Computed values

We ran rev-vdW-DF2 on As<sub>2</sub>S<sub>3</sub> (arsenic trisulfide) in C2, monoclinic and found that its formation energy per atom is -0.20 eV atom⁻¹. In experiments on As2S3 (P21/c), the formation enthalpy is -92 kJ/mol (with the value derived for the crystal, at 298 K, by fluorine combustion calorimetry).

We ran rVV10 on a sheet of ZnMoO<sub>4</sub> (zinc molybdate) in C2/c, monoclinic (1 layer) and found that its formation energy per atom is -1.88 eV atom⁻¹.

When FeRu<sub>2</sub>Sn<sub>3</sub> in Imma, orthorhombic is calculated with optB86b-vdW (remark: doubtful: it includes the strain energy of another functional's geometry), the formation energy per atom is -0.07 eV atom⁻¹.

When Sr2IrZn in R3m is calculated with DFT-PBEsol, the formation energy per atom is -0.26 eV atom⁻¹.

When TaPtCuZn in F-43m, cubic is calculated with OFR2 (remark: doubtful: it includes the strain energy of another functional's geometry), the formation energy per atom is -0.31 eV atom⁻¹.

We ran DFT (LDA) on SrOs<sub>2</sub>O<sub>6</sub> in P-31m, trigonal (remark: doubtful: it includes the strain energy of another functional's geometry) and found that its formation energy per atom is -1.79 eV atom⁻¹.

We ran rev-vdW-DF2 on TaW2S4Se2 in Cm and found that its formation energy per atom is -0.90 eV atom⁻¹.

When MgCdHg<sub>2</sub>Se<sub>4</sub> in P-1, triclinic is calculated with DFT (LDA) (remark: doubtful: it includes the strain energy of another functional's geometry), the formation energy per atom is -0.50 eV atom⁻¹.